Fe2TcO5 (P-3c1) by r2SCAN+U → enthalpy of formation -1.70 eV per atom
Co13O16 (R-3m, rhombohedral) by r2SCAN+U → volume per atom 9.5 Å^3/atom
CuGeO3 (P21/c) by r2SCAN+U → volume per atom 10.2 Å^3/atom [observed: CuGeO3 (Pmma): volume = 11.95 Å³/atom (diffraction)]
Ni2S2Te (Pmma, orthorhombic) by r2SCAN+rVV10 → magnetic moment per atom 0.04 Bohr magnetons per atom